How well do first-principles methods describe Sm3Ru2Ge2 (Pbcm)?

Volume. Calculations give 21.48 Å³/atom with r2SCAN. Measurements give 21.26 Å³/atom (diffraction).